Simulation summary

As measured, CsI (Pm-3m) has a formation enthalpy of -337 kJ/mol, or -1.75 eV/atom (298 K). CsI [Fm3̄m, No. 225] was studied in DFT-LDA, where its formation energy per atom equals -2.02 eV atom⁻¹.
The V_Se× defect (site 3 of 3) in As₂Se₃ [C2/m, No. 12] (30-atom supercell, As-rich conditions) was studied in LAK (remark: doubtful: it includes the strain energy of another functional's geometry), where its formation energy E_f equals 0.93 eV.
a TaNbAsP(010) slab [Imm2, No. 44] (5.1 Å slab) was studied in r²SCAN, where its density of states N(E) averaged over approximately EF ± 0.2 eV equals 0.853 states/eV per atom.
Within GGA-PBE, the O_N defect (next to 3 Al and 3 Y) in Y₂ScAlN₄ [R3̄m, No. 166] (1 in every 16 substituted) is found to have a substitution energy E_sub of -3.12 eV.
a SnSiGe₂(112̄0) slab [R3m, No. 160] (6.3 Å slab, dangling bonds saturated with H) was studied in GGA-PBE, where its centre-to-centre vertical distance between the film's highest and lowest atoms other than hydrogen equals 4.325 Å and its d_min (non-H atoms only) equals 2.418 Å.
Within SevenNet-0 (machine-learned potential), the Cuᵢ× defect in In₄Ga₃AlN₈ [Cm, No. 8] (32-atom host supercell, chemical potentials taken from the elemental phases) is found to have a formation energy E_f of 2.69 eV.
MgZnTe₂ [P3m1, No. 156] was studied in GGA-PBEsol, where its average volume per atom equals 30.6 Å³/atom.
Cu₃Sn [P6₃/mmc, No. 194] was studied in r²SCAN, where its density of states N(E) averaged over approximately EF ± 0.4 eV equals 0.249 states/eV per atom.
Within GGA-PBE, a wurtzite GaP(101̄0) slab (13.4 Å slab) is found to have an average distance from each atom to its closest neighbor of 2.351 Å, a film thickness (nucleus to nucleus) of 11.65 Å and a closest atom–atom distance of 2.274 Å.
Within GGA-PBEsol, a NbGaC₂(112̄0) slab [P3̄m1, No. 164] (3.5 Å slab) is found to have a surface energy γ of 1.91 J/m².
Within DFT-LDA, a TiGe₂O₆(001) slab [C2, No. 5] (11.6 Å slab) is found to have an ionization energy of 8.59 eV.
a SnGe(112̄0) slab [P3m1, No. 156] (8.6 Å slab, dangling bonds saturated with H) was studied in r²SCAN, where its computed energy band gap equals 0.80 eV.
Within DFT-LDA, a two-dimensional crystal of Ge₄S₄TeSe₃ is found to have a density of states N(E) averaged over approximately EF ± 0.4 eV of 0.330 states/eV per atom.
Within GGA-PBEsol, a CsTlI₂(101̄0) slab [P3̄m1, No. 164] (4.5 Å slab) is found to have a conduction band minimum below the vacuum level of 2.68 eV.
PbSrHf₂O₆ [P4/mmm, No. 123] was studied in GGA-PBE (remark: doubtful), where its mh* (harmonic average over directions) equals 1.546 mₑ.
Within GGA-PBE, a TaP(112̄0) slab [P6̄m2, No. 187] (10.0 Å slab) is found to have a density of states N(E) averaged over approximately EF ± 0.2 eV of 0.509 states/eV per atom.
The P_Se defect (site 3 of 4) in W₃MoSe₈ [Pmm2, No. 25] (1 in every 16 substituted) was studied in PET-OMat-S+D3(BJ) (machine-learned potential), where its substitution energy E_sub equals 0.87 eV.
Within PBE+D3(BJ), In₄Te₃S [Pm, No. 6] is found to have a VRH shear modulus G of 13.42 GPa, a Young's modulus (Voigt–Reuss–Hill average) of 33.83 GPa, a largest normal-mode wavenumber at the simulation cell's Brillouin-zone center of 255.3 1/cm and a Poisson's ratio (Hill) of 0.261.
In experiments on bulk Sb2SeTe2 (R-3m), the band gap is 0.34 eV (296 K, optical transmission). A two-dimensional crystal of tetradymite-type Sb₂SeTe₂ (layer count 2) was studied in DFT-LDA, where its computed direct gap Eg,dir equals 0.419 eV.
Within GGA-PBEsol, a MnP(100) slab [Pnma, No. 62] (7.7 Å slab) is found to have a magnetic moment per atom of 0.85 μ_B/atom.
In the lab, Cs2CuF6 (Fm-3m) shows a = 8.876 Å (K2PtCl6 type). Within GGA-PBEsol, Cs₂CuF₆ [Fm3̄m, No. 225] is found to have an a-axis lattice constant of 8.850 Å.
Within r2SCAN+D3(BJ), a two-dimensional crystal of WMoS₂Se₂ [Cm, No. 8] (number of layers: 1) is found to have an electron band mass of 0.42 mₑ.
Within GGA-PBE, LiFeAs [P4/nmm, No. 129] is found to have a magnetic moment per atom of 0.11 μ_B/atom.
Experiment gives SnSe (orthorhombic (GeS-type, Pnma)) an electron affinity of 4.03 eV ((100) face, photoemission plus optical absorption). A sheet of α-SnSe [Pnma] (1 layer) was studied in rVV10, where its conduction band minimum below the vacuum level equals 3.55 eV.